First-principles data

compound  space group  case  experimental value  method  remark  result
LaYCrN4  P21/m  electrons  -  r2SCAN with spin–orbit coupling  -  S at carrier concentration 1e+18 cm⁻³ and T = 900 K -726 μV/K; S at carrier concentration 1e+19 cm⁻³ and T = 900 K -528 μV/K; S at carrier concentration 1e+20 cm⁻³ and T = 900 K -330 μV/K; S at carrier concentration 1e+21 cm⁻³ and T = 900 K -137 μV/K
C<sub>5</sub>H<sub>9</sub>LuN<sub>2</sub>O<sub>8</sub>  C222<sub>1</sub>, orthorhombic  -  -  r2SCAN+rVV10 and r2SCAN  -  electron Fröhlich coupling constant 10.8; ⟨ħω_LO⟩ 45 meV
Sr<sub>3</sub>NiPtO<sub>6</sub>  R-3c, rhombohedral  -  -  r2SCAN+U  -  root-mean-square displacement of Sr along one axis at 0 K 0.038 Å; root-mean-square displacement of Ni along one axis at 0 K 0.044 Å; root-mean-square displacement of Pt along one axis at 0 K 0.025 Å; root-mean-square displacement of O along one axis at 0 K 0.057 Å
KCa<sub>4</sub>(BO<sub>3</sub>)<sub>3</sub>  Ama2, orthorhombic  -  -  r2SCAN  -  convex hull distance ΔE<sub>hull</sub> 0.0 meV atom⁻¹; crystal binding energy relative to isolated atoms 6.17 eV/atom; mass density 3.15 g/cc
LiBa<sub>2</sub>AlS<sub>4</sub>  P2<sub>1</sub>/m, monoclinic  valence-band holes  -  HSE06 with spin–orbit coupling  -  S at carrier concentration 1e+18 cm⁻³ and T = 900 K 702 μV/K; S at carrier concentration 1e+19 cm⁻³ and T = 900 K 504 μV/K; S at carrier concentration 1e+20 cm⁻³ and T = 900 K 308 μV/K; S at carrier concentration 1e+21 cm⁻³ and T = 900 K 131 μV/K
Ag<sub>2</sub>CdSiTe<sub>4</sub>  I-42m, tetragonal  -  -  r2SCAN+rVV10  -  phonon contribution to the Helmholtz free energy (T = 50 K) 21 meV atom⁻¹; phonon contribution to the Helmholtz free energy (T = 100 K) 13 meV atom⁻¹; phonon contribution to the Helmholtz free energy (T = 200 K) -18 meV atom⁻¹; phonon contribution to the Helmholtz free energy (T = 298 K) -59 meV atom⁻¹; phonon contribution to the Helmholtz free energy (T = 600 K) -230 meV atom⁻¹; phonon contribution to the Helmholtz free energy (T = 1000 K) -516 meV atom⁻¹
YCuSeS  P3m1, trigonal  -  -  r2SCAN  -  constant-volume specific heat (Cv, 298 K) 0.356 kJ/(kg K)
EuCuTeO<sub>6</sub>  P-31c, trigonal  300 K  -  r2SCAN  -  intragranular κ<sub>lat</sub> along the a axis (grain size 100 nm) 6.5 W m-1 K-1; lattice thermal conductivity along the b axis within a single 100 nm grain 6.5 W m-1 K-1; κ<sub>L</sub> along c in a single 100 nm grain 5.2 W m-1 K-1
BaCu<sub>2</sub>SiSeS<sub>3</sub>  P1, triclinic  -  -  r2SCAN  signs depend on the cell's orientation  Pockels coefficient r<sub>33</sub> 0.37 pm/V; Pockels coefficient r<sub>51</sub> 0.23 pm/V; Pockels coefficient r<sub>42</sub> 0.14 pm/V; Pockels coefficient r<sub>52</sub> -0.11 pm/V; Pockels coefficient r<sub>21</sub> 0.10 pm/V; Pockels coefficient r<sub>62</sub> 0.03 pm/V
Cr3O4  I41/amd  at 300 K  -  r2SCAN+U  -  phonon frequency below which 50% of the heat is carried for a grain size of 100 nm 134 cm-1; phonon frequency below which 90% of the heat is carried for a grain size of 100 nm 271 cm-1
scheelite-type LiBiF<sub>4</sub>  -  -  volume = 13.25 Å³/atom (diffraction)  r2SCAN  -  V/N 13.0 Å3/atom
MgCd<sub>3</sub>S<sub>4</sub>  P-43m, cubic  -  -  r2SCAN+rVV10  -  phonon contribution to the Helmholtz free energy (T = 50 K) 35 meV atom⁻¹; phonon contribution to the Helmholtz free energy (T = 100 K) 30 meV atom⁻¹; phonon contribution to the Helmholtz free energy (T = 200 K) 11 meV atom⁻¹; phonon contribution to the Helmholtz free energy (T = 298 K) -19 meV atom⁻¹; phonon contribution to the Helmholtz free energy (T = 600 K) -153 meV atom⁻¹; phonon contribution to the Helmholtz free energy (T = 1000 K) -388 meV atom⁻¹